Calculated properties

| compound | symmetry | method | remark | bulk modulus [GPa] | measured |
|---|---|---|---|---|---|
| cadmium cobalt oxide (CdCo2O3) | I-4m2 | MACE-MPA-0 (machine-learned potential) | not the ground state | 120 | - |
| manganese iridium iron nitride (Mn6IrFeN2) | Fm-3m | SevenNet-l3i5 (machine-learned potential) | - | 129 | - |
| LaFe3Sn2 intermetallic | P6/mmm | PET-OMat-S (machine-learned potential) | - | 76 | - |
| lead copper oxide (PbCuO2) | P4mm | DFT-LDA | - | 62 | - |
| TiNbRh4 intermetallic | F-43m | MACE-MPA-0 (machine-learned potential) | - | 213 | - |
| gallium(III) phosphide | R-3m | GGA-PBEsol | - | 78 | GaP (F-43m): bulk modulus 88.7 GPa |
| lead tin telluride (PbSnTe2) | R-3m | GGA-PBE | - | 40 | - |
| TiWAl2Ni2 intermetallic | Imm2 | EAM (force field) | - | 135 | - |
| elemental iron | Fm-3m | SevenNet-0 (machine-learned potential) | - | 36 | Fe (body-centered cubic, Im-3m): bulk modulus 166.4 GPa (ultrasonic) |
| Pb2AlTaO6 | P4/mmm | MACE-MPA-0 (machine-learned potential) | - | 170 | - |
| fcc elemental silver | - | GFN1-xTB (tight binding) | - | 113 | bulk modulus 101.2 GPa (single crystal, from literature single-crystal elastic constants) |
| LiFeHf2O6 | R3 | PET-OMat-S (machine-learned potential) | - | 135 | - |